{"formula": "Li₂BeSiS₄", "sg": "I4̄, no. 82", "xc": "r2SCAN meta-GGA", "average volume per atom [Å3/atom]": 17.8}
{"formula": "NiCr₂S₄", "sg": "C2/m, no. 12", "xc": "r²SCAN+rVV10", "average volume per atom [Å3/atom]": 16.1}
{"formula": "NaBeAs", "sg": "P6₃/mmc, no. 194", "xc": "DFT (PBE)", "average volume per atom [Å3/atom]": 19.1, "lab value": "volume 18.85 Å³/atom (diffraction)"}
{"formula": "UPuSe₅", "sg": "P4₂mc, no. 105", "xc": "r2SCAN meta-GGA", "average volume per atom [Å3/atom]": 23.2}
{"formula": "Dy₂NiB₆", "sg": "P4/mbm, no. 127", "xc": "DFT (PBE)", "average volume per atom [Å3/atom]": 10.7}
{"formula": "Rh3P", "sg": "Pnma", "xc": "r2SCAN meta-GGA", "average volume per atom [Å3/atom]": 13.5}
{"formula": "HfAuAl", "sg": "P63mc", "case": "no spin", "xc": "r2SCAN meta-GGA", "average volume per atom [Å3/atom]": 19.6}
{"formula": "LiPbCl₃", "sg": "Ia3̄, no. 206", "xc": "r²SCAN+rVV10", "average volume per atom [Å3/atom]": 25.1}
{"formula": "rubidium tetrafluoroberyllate", "sg": "Pnma, no. 62", "xc": "r²SCAN+rVV10", "average volume per atom [Å3/atom]": 15.9, "lab value": "volume 16.21 Å³/atom (diffraction)"}
{"formula": "Mn₃InO₅", "sg": "R3m, no. 160", "xc": "r²SCAN+U", "average volume per atom [Å3/atom]": 12.5}
{"formula": "SrFe₂OS₂", "sg": "Pmmn, no. 59", "xc": "r²SCAN+rVV10", "average volume per atom [Å3/atom]": 18.4}
{"formula": "ZnIn₂SiP₄", "sg": "I4̄2m, no. 121", "xc": "r²SCAN+rVV10", "average volume per atom [Å3/atom]": 22.0}
{"formula": "BaSr₂S₃", "sg": "P6₃/mmc, no. 194", "xc": "r²SCAN+rVV10", "average volume per atom [Å3/atom]": 28.8}
{"formula": "vanadium(V) oxide", "sg": "Cc, no. 9", "case": "NSP calculation", "xc": "r2SCAN meta-GGA", "average volume per atom [Å3/atom]": 19.1, "lab value": "V2O5 (Pmmn): volume 12.65 Å³/atom (diffraction)"}
{"formula": "potassium selenide", "sg": "Pnma, no. 62", "xc": "r²SCAN+rVV10", "average volume per atom [Å3/atom]": 33.2, "lab value": "K2Se (Fm-3m): volume 37.69 Å³/atom (diffraction)"}
{"formula": "Ba₃Ti₂O₆(O₂)", "sg": "P1, no. 1", "xc": "r2SCAN meta-GGA", "average volume per atom [Å3/atom]": 14.7}
{"formula": "Ni₂FeCl₇", "sg": "P1, no. 1", "xc": "r²SCAN+rVV10", "average volume per atom [Å3/atom]": 20.8}
{"formula": "Eu3Be4Si2As2", "sg": "P-3m1", "xc": "r²SCAN+rVV10", "average volume per atom [Å3/atom]": 18.9}
{"formula": "CrTiTe₂", "sg": "P3̄m1, no. 164", "xc": "r2SCAN meta-GGA", "average volume per atom [Å3/atom]": 23.5}
{"formula": "Na₂PtO₂", "sg": "Immm, no. 71", "xc": "DFT (PBE)", "average volume per atom [Å3/atom]": 13.8, "lab value": "volume 13.71 Å³/atom (diffraction)"}
{"formula": "FeRhSi", "sg": "P3̄m1, no. 164", "xc": "r²SCAN+rVV10", "average volume per atom [Å3/atom]": 12.2}
{"formula": "RbK₂CrF₆", "sg": "Fm3̄m, no. 225", "xc": "r²SCAN+U", "average volume per atom [Å3/atom]": 18.0}
{"formula": "CsMnO2(OH)", "sg": "Cmcm", "xc": "r²SCAN+U", "average volume per atom [Å3/atom]": 14.2}
{"formula": "Hf5Sn2S12", "sg": "C2/m", "xc": "DFT (PBE)", "average volume per atom [Å3/atom]": 30.7}